Calculated properties

According to PET-OMAD-S (machine-learned potential), BeZn3S3Se (P3m1) has a bulk modulus of 76 GPa. At the rVV10 level, Ge5H10N2Te2 (C2/c) (under 6 GPa) shows a m_e* of 0.55 m_0. At the HSE12 level, NaBa2Sr2B3N6 (Fmmm) (in the unit cell of NaSr2Pb2B3N6) shows a m_e* of 0.38 m_0. According to PBEsol+DMFT, PbMn2Cl6 (P-31m) (under uniaxial strain of -1% in the [0001] direction) has a largest screened d-shell local moment in the paramagnetic phase of 4.850 μB and a maximum equal-time d-shell moment of 4.865 μB. According to MACE-MPA-0 (machine-learned potential), ζ-V4C3 has a formation energy of -0.51 eV/atom. As measured, Co2N (Pnnm) has a volume of 9.52 Å³/atom (diffraction). According to LDA, dicobalt nitride (Co2N) (P4_2/mnm) has an atomic volume of 8.7 Å³ per atom. According to PET-OMat-S (machine-learned potential), YAgCuGa (F-43m) (remark: without LO-TO splitting) has an ω_max(Γ) of 178 cm⁻¹. As measured, NiS2 (vaesite, Pa-3) has a band gap of 0.3 eV (300 K, approximate value). At the M06-SX level, nickel disulfide (NiS2) (P-3m1) shows a calculated band gap of 0.00 eV.